{"compound": "Ca3Sn2O7", "space_group": "Cmc21", "method": "r2SCAN meta-GGA", "mass density [g cm⁻³]": 4.99, "decomposition energy (negative if stable) [meV atom⁻¹]": 25, "crystal binding energy relative to isolated atoms [eV per atom]": 5.33}
{"compound": "BaCN2", "space_group": "I4/mcm", "method": "the study of doping limits (r2SCAN, against HSE06's band edges)", "n-type doping limit (E_CBM − EF) [eV]": -0.48, "p-type pinning energy relative to the VBM [eV]": 1.58}
{"compound": "Ag3Sn2Si3P6", "space_group": "I-43m", "method": "r2SCAN+rVV10", "magnetization M [μ_B/atom]": 0.00}
{"compound": "Cu1 Li2 Mg2", "space_group": "R-3m", "method": "r2SCAN meta-GGA", "magnetization M [μ_B/atom]": 0.00}
{"compound": "Gd2Rh2Pb", "space_group": "Cmmm", "method": "r2SCAN+rVV10", "elastic shear modulus [GPa]": 35, "Young's modulus [GPa]": 93}
{"compound": "Cu3AsSeS3", "space_group": "Cm", "method": "HSE06 hybrid DFT", "ΔHf [eV per atom]": -0.28}
{"compound": "Pt2 Sc1 Si1(130) slab", "space_group": "Cmcm", "method": "the study of adsorption in HSE06 (starting from r2SCAN's structures)", "HSE06 ΔE_ads(H) [eV]": -0.71, "CO adsorption energy (HSE06) [eV]": -1.12, "HSE06 adsorption energy difference E_ads(H) − E_ads(CO) [eV]": 0.41}
{"compound": "Al6 O1 Zr10", "space_group": "P-31m", "method": "r2SCAN meta-GGA", "surface energy of the most stable facet and termination [J/m^2]": 1.49, "work function of the most stable termination of the lowest-energy surface [eV]": 4.04}
{"compound": "GaTi3N2", "space_group": "P63/mmc", "system": "interstitial O", "method": "r2SCAN meta-GGA", "interstitial oxygen binding energy [eV]": 2.50, "excess volume of the cell with one added O atom over the pristine cell [Å3]": 9.4, "change in total cell magnetisation on addition of one oxygen atom [μ_B]": 0.98}
{"compound": "Li7O2BrCl2", "space_group": "I4/mmm", "method": "r2SCAN meta-GGA", "magnetization M [μ_B/atom]": 0.00}
{"compound": "LiNbO3-type magnesium metatitanate", "space_group": "R3c", "method": "r2SCAN+rVV10", "magnetization M [μ_B/atom]": 0.00}
{"compound": "Ba1 O6 Te2", "space_group": "Cmcm", "method": "HSE06+D3", "volume per atom [A^3/atom]": 14.2}
{"compound": "Hf4 N4 Nb1", "space_group": "I4/m", "method": "DFT (PBEsol)", "ΔHf [eV per atom]": -1.65}
{"compound": "Lu2Ge2O7", "space_group": "C2/m", "method": "DFT-LDA", "mass density [g cm⁻³]": 6.99, "decomposition energy (negative if stable) [meV atom⁻¹]": 86}
{"compound": "Ag2 Ba1 K1 Po4(001) slab", "space_group": "I4mm", "method": "r2SCAN meta-GGA", "surface formation energy [J/m^2]": 0.24}
{"compound": "Bi3 Sr1(111) slab", "space_group": "Pm-3m", "method": "r2SCAN meta-GGA", "surface formation energy [J/m^2]": 0.40}
{"compound": "Cd2 S3 Zn1", "space_group": "Cc", "system": "neutral Cd-site vacancy", "method": "r2SCAN+rVV10", "net moment change per monovacancy (ΔM_vac) [μ_B]": 0.00}
{"compound": "Al32 F1", "space_group": "P-43m", "system": "spin-paired calculation", "method": "r2SCAN meta-GGA", "mass density [g cm⁻³]": 2.80, "crystal binding energy relative to isolated atoms [eV per atom]": 3.58, "DOS at the Fermi level [per eV per atom]": 0.344}
{"compound": "Ca3GaN3", "space_group": "P63/m", "method": "HSE06 hybrid DFT", "calculated smallest direct gap [eV]": 2.13, "mass density [g cm⁻³]": 3.43, "decomposition energy (negative if stable) [meV atom⁻¹]": -1}
{"compound": "FeRu16Si15", "space_group": "Fm-3m", "method": "r2SCAN meta-GGA", "ΔHf [eV per atom]": -0.62}
{"compound": "ordered Cd0.25Zn0.75Se", "space_group": "I-42m", "method": "HSE06 hybrid DFT", "calculated smallest direct gap [eV]": 2.10, "measured": "Cd0.25Zn0.75Se (alloy, F-43m): band gap = 2.46 eV (film, 15 K, photoluminescence)"}
{"compound": "Y2MnCo2", "space_group": "Cmce", "method": "r2SCAN meta-GGA", "ΔHf [eV per atom]": -0.06}
{"compound": "ordered Ga3Sn0.125Si0.875CN3", "space_group": "Cm", "method": "r2SCANh", "volume per atom [A^3/atom]": 11.1}
{"compound": "As3 Co3 Ni1 S5", "space_group": "R3", "method": "r2SCAN meta-GGA", "elastic shear modulus [GPa]": 83, "Young's modulus [GPa]": 203}